Simulation summary

rock-salt LuTe (Fm-3m) by r2SCAN meta-GGA → cell volume per atom 27.2 Å³ per atom [expt.: volume = 26.48 Å³/atom (diffraction)]
ZrSiO₄ (Cmmm), pressurized to 6 GPa by r2SCAN meta-GGA → electron effective mass 0.63 m₀
ordered Ta₀.₅Nb₀.₅P (P-6) by DFT (PBE) → DOS within ~0.4 eV of EF 0.389 states/eV per atom
Sn₄S₃Se₃Te₂ (Pm) by DFT (PBE) → computed energy band gap 0.00 eV
MgGeO₃ (R32), -0.8% isotropic strain within the (11-20) plane by rigid-ion Morse (force field) → ΔE vs. the undeformed cell 1.529 meV/atom, avg. in-plane stress (+ = tension) -3.159 GPa
CaSrSn₂O₆ (P4/mmm), pressurized to 1.5 GPa by DFT (PBEsol) → a 4.027 Å, length of lattice vector c 8.052 Å, D_calc 5.865 g/cm^3, nearest-neighbor distance averaged over all atoms 2.175 Å, shortest Sr–neighbor distance in the first coordination shell 2.847 Å, maximum first-shell Sr–neighbour separation r_max 2.871 Å
half-Heusler HfPdSn (F-43m) by r2SCAN meta-GGA → bulk modulus B0 136 GPa
La₄CuInO₈ (C2/m) by SevenNet-0 (machine-learned potential) → cell volume per atom 15.3 Å³ per atom